{"formula": "strontium cadmium hydride (Sr2CdH6)", "sg": "#139", "xc": "SCAN+rVV10", "E_f [eV atom⁻¹]": -0.40}
{"formula": "molybdenum titanium nickel silicide (MoTi3NiSi7)", "sg": "#25", "xc": "optPBE-vdW", "E_f [eV atom⁻¹]": -0.10}
{"formula": "gold platinum cobalt germanide (AuPt2CoGe2)", "sg": "#187", "xc": "LDA", "E_f [eV atom⁻¹]": 0.01}
{"formula": "KHSe", "sg": "#11", "xc": "r2SCAN", "remark": "doubtful: it relaxed to a cell whose proportions differ from the given one's by over 8%", "E_f [eV atom⁻¹]": -0.83, "lab value": "KHSe (R-3m): formation enthalpy -150 kJ/mol"}
{"formula": "Mo-Co compound MoCo3", "sg": "#187", "xc": "r2SCAN", "remark": "doubtful", "E_f [eV atom⁻¹]": 0.24, "lab value": "MoCo3 (P63/mmc): formation enthalpy -21.2 kJ/mol (298 K, solid-electrolyte emf data)"}
{"formula": "zirconium chromium germanide (ZrCr6Ge6)", "sg": "#191", "xc": "SOGGA", "E_f [eV atom⁻¹]": -0.31}
{"formula": "Ru-Co-Ni compound Ru3Co3Ni2", "sg": "#71", "xc": "PBEsol", "E_f [eV atom⁻¹]": 0.14}
{"formula": "Sn3Ge3SeS3Te2", "sg": "#1", "case": "ordered, space group P1, 38% unlike pairs", "xc": "PET-OMAD-S (machine-learned potential)", "E_f [eV atom⁻¹]": -0.28}
{"formula": "SnTiO3", "sg": "Amm2", "xc": "MS2", "E_f [eV atom⁻¹]": -2.42}
{"formula": "potassium magnesium arsenide (KMg4As3)", "sg": "#123", "xc": "PBEsol", "E_f [eV atom⁻¹]": -0.62}
{"formula": "scandium palladium silicide (Sc2PdSi2)", "sg": "#12", "xc": "HSE06", "E_f [eV atom⁻¹]": -1.03}
{"formula": "Ti-Ru-Al compound TiRu6Al5", "sg": "#65", "xc": "PET-OMat-S (machine-learned potential)", "E_f [eV atom⁻¹]": -0.67}
{"formula": "CrP2", "sg": "P-6m2", "xc": "SevenNet-l3i5 (machine-learned potential)", "E_f [eV atom⁻¹]": -0.36}
{"formula": "Mg-Nb-Fe compound MgNbFe2", "sg": "#225", "xc": "TPSS", "remark": "doubtful: it includes the strain energy of another functional's geometry", "E_f [eV atom⁻¹]": 0.25}
{"formula": "WNb3S7Te", "sg": "#6", "xc": "rev-vdW-DF2", "E_f [eV atom⁻¹]": -1.04}
{"formula": "hafnium tin platinum selenide (HfSnPtSe6)", "sg": "#156", "xc": "r2SCAN+D3(BJ)", "E_f [eV atom⁻¹]": -0.81}
{"formula": "Cd3SSe2", "sg": "#156", "xc": "PET-OMAD-S+D3(BJ) (machine-learned potential)", "E_f [eV atom⁻¹]": -0.54}
{"formula": "Pt-Zn-Cu compound PtZn2Cu4", "sg": "#160", "xc": "HSE06", "remark": "doubtful: it includes the strain energy of another functional's geometry", "E_f [eV atom⁻¹]": -0.08}
{"formula": "Rh-Cu compound Rh3Cu2", "sg": "#166", "xc": "MACE-MPA-0 (machine-learned potential)", "E_f [eV atom⁻¹]": 0.04}
{"formula": "ordered CuGa0.5Al0.5TeSe", "sg": "#5", "xc": "MACE-MPA-0+D3(BJ) (machine-learned potential)", "E_f [eV atom⁻¹]": -0.37}
{"formula": "Ru-Au-Ga compound Ru4AuGa5", "sg": "#123", "xc": "PBEsol", "E_f [eV atom⁻¹]": -0.28}
{"formula": "MnPt (platinum manganese)", "sg": "#38", "xc": "r2SCAN", "remark": "not the ground state; doubtful", "E_f [eV atom⁻¹]": -0.50}
{"formula": "Ti2NbCu6", "sg": "P6/mmm", "xc": "PBEsol", "E_f [eV atom⁻¹]": -0.09}
{"formula": "barium indium oxide (Ba3InO)", "sg": "#221", "xc": "WC", "E_f [eV atom⁻¹]": -1.42}
{"formula": "Hf2OF5", "sg": "#71", "xc": "SCAN+rVV10", "remark": "doubtful: it includes the strain energy of another functional's geometry", "E_f [eV atom⁻¹]": -3.75}
{"formula": "Mg-Ca compound MgCa", "sg": "#221", "xc": "r2SCAN", "E_f [eV atom⁻¹]": -0.08}
{"formula": "Ti5NbAl2C4", "sg": "P3m1", "xc": "PET-OMAD-S (machine-learned potential)", "E_f [eV atom⁻¹]": -0.81}
{"formula": "Cs2MnF4", "sg": "I4/mmm", "xc": "rSCAN", "remark": "doubtful: it includes the strain energy of another functional's geometry", "E_f [eV atom⁻¹]": -2.98}
{"formula": "ZnSnO3 (zinc metastannate)", "sg": "#140", "xc": "GAM", "E_f [eV atom⁻¹]": -1.08}
{"formula": "Fe-Pd-Ni compound FePd6Ni", "sg": "#123", "xc": "MACE-MPA-0 (machine-learned potential)", "E_f [eV atom⁻¹]": -0.04}
{"formula": "Pt2Zn4InSi", "sg": "P-6m2", "xc": "PET-OMAD-S (machine-learned potential)", "E_f [eV atom⁻¹]": -0.27}
{"formula": "Zn3S2Se", "sg": "R3m", "xc": "rev-vdW-DF2", "remark": "doubtful: it includes the strain energy of another functional's geometry", "E_f [eV atom⁻¹]": -0.83}